Computed values

compound, space group, system, method, remark, highest zone-center phonon [cm⁻¹], lab value
ZnHgI4, P-4m2, "-2.4% uniaxial strain along [100], other dimensions held", PBE+D3(BJ), without LO-TO splitting, 200, -
hexagonal InGaO3, P63/mmc, -, LDA, without LO-TO splitting, 673, -
SnTiO, No. 156, -, MACE-MPA-0 (machine-learned potential), doubtful: it relaxed to a cell whose proportions differ from the given one's by over 8%; without LO-TO splitting, 537, -
MgB2Ge2, No. 58, -, PBEsol, without LO-TO splitting, 721, -
SiGe, No. 38, "(100) biaxial strain, ε = +1.2%", PBE, without LO-TO splitting, 442, "Si0.5Ge0.5 (diamond-type random alloy, Fd-3m): highest zone-centre phonon 490 cm⁻¹ (film, 300 K, Raman scattering)"
Ga4TeSeS2, No. 156, -, PBE+D3(BJ), doubtful; without LO-TO splitting, 324, -
Sb2STe2, R3m, at 3 GPa, PBE+D3, without LO-TO splitting, 213, -
VNa2F6, No. 12, -, PET-OMat-S (machine-learned potential), without LO-TO splitting, 588, -
LaCN, C2/m, -, PBEsol, doubtful: the cell isn't fully relaxed; without LO-TO splitting, 1736, -
GaScO3, No. 155, -, PBE, without LO-TO splitting, 625, -
AlInTi4N2, No. 187, -, MACE-MPA-0 (machine-learned potential), without LO-TO splitting, 513, -
SnWO5, Pmc21, -, PBE, without LO-TO splitting, 945, -
MgBeTe4, P21/c, -, PET-OMAD-S (machine-learned potential), without LO-TO splitting, 299, -
HgZn2S2Te, No. 156, -, PBEsol, without LO-TO splitting, 308, -
wurtzite ZnS, P63mc, -, PBE, without LO-TO splitting, 321, ZnS (F-43m): highest zone-centre phonon 276.9 cm⁻¹ (inelastic neutron scattering at room temperature)
IrTiW2O8, No. 35, -, PET-OMat-S (machine-learned potential), doubtful: it relaxed to a cell whose proportions differ from the given one's by over 8%; without LO-TO splitting, 856, -
NbMoN2, No. 123, -, PBEsol, without LO-TO splitting, 465, -
KTiZr2O6, Amm2, -, SevenNet-0 (machine-learned potential), without LO-TO splitting, 712, -
trigonal tellurium, -, "(0001) biaxial strain, ε = +1.6%", r²SCAN+D3(BJ), without LO-TO splitting, 141, unstrained Te (P3221): highest zone-centre phonon 141 cm⁻¹ (Raman at room temperature)
lanthanum sesquioxide, No. 164, "(10-10) biaxial strain, ε = -2.4%", LDA, without LO-TO splitting, 457, "unstrained La2O3 (P-3m1): highest zone-centre phonon 408 cm⁻¹ (single crystal, Raman spectroscopy)"
ZrSi2N4, I-42d, -, PBE, without LO-TO splitting, 881, -
Cd3AgCu3Co, No. 99, -, PET-OMat-S (machine-learned potential), not the ground state; without LO-TO splitting, 198, -
HfSi4C5, No. 82, -, PET-MAD-S 1.6 (machine-learned potential), without LO-TO splitting, 824, -
thorium orthogermanate, No. 88, "(001) biaxial strain, ε = -1.5%", PBEsol, without LO-TO splitting, 763, -